Computed values

compound; space group; functional; volume [Å³/atom]; measured
InB2P2Sb; P3m1; r²SCAN; 18.3; -
half-Heusler TiPtSn; -; LDA; 19.0; volume = 19.48 Å³/atom (diffraction)